Calculated properties

RbMgH2F (space group P4/mmm), +2.25% [110] uniaxial strain | r²SCAN (remark: without LO-TO splitting) | highest optical phonon frequency at Γ 1047 cm-1
BeCd2Se3 (space group P3m1) | LDA | directionally averaged hole effective mass (harmonic mean) 0.237 m_0
BaZrO3 (space group P63/mmc) | MACE-MPA-0 (machine-learned potential) | volume 16 Å3/atom [measured: BaZrO3 (Pm-3m): volume = 14.73 Å³/atom (diffraction)]
TiCo2Pt (space group Cmmm) | MACE-MPA-0 (machine-learned potential) | volume 13 Å3/atom
α-quartz silica (space group P3221) | M06 | calculated minimum vertical band gap 8.582 eV [measured: SiO2 (P42/mnm): optical gap = 8.75 eV (single crystal, 290 K, optical absorption threshold)]
Nb6PtSn (space group Pm-3) | PET-MAD-S 1.6 (machine-learned potential) | ΔH_f -0.3 eV atom⁻¹
ZrTiMo2Si2 (space group P4mm) | PBEsol | density of states within about 0.2 eV of the Fermi energy 0.648 states/eV per atom
Mg4S2SeTe (space group Cm) | PBEsol | average Mg-site bond length (4 nearest neighbors) 2.566 Å
MgRh2Al (space group Fm-3m) | PBEsol (remark: without LO-TO splitting) | highest optical phonon frequency at Γ 347 cm-1
CdAl2GeN4 (space group I-42m) | N12 | lowest zone-center optical phonon frequency (negative if imaginary) 152.1 cm-1 | average ε_∞ 5.393 | long-wavelength index of refraction (isotropic average) 2.322 | birefringence (n_e − n_o) -0.011
Zn4SSeTe2 (space group P3m1) | LDA | calculated band-gap energy 0.3 eV
WC-type niobium nitride, external pressure of 5 GPa | MN12-SX | calculated band-gap energy 0.0 eV [measured: NbN (phase not stated) at ambient pressure: band gap = 0 eV (a metal, no gap)]
NaAgS (space group F-43m) | mBEEF | ΔH_f -0.7 eV atom⁻¹
ordered Ba0.25Sr0.75S (space group P4/mmm) | PBEsol | calculated minimum vertical band gap 2.141 eV
YIr2Al3 (space group P6/mmm) | MACE-MPA-0 (machine-learned potential) (remark: without LO-TO splitting) | highest optical phonon frequency at Γ 365 cm-1
ordered In0.625Al0.375P (space group Cm), in the unit cell of In5Al3As8 | BEEF-vdW | calculated band-gap energy 0.5 eV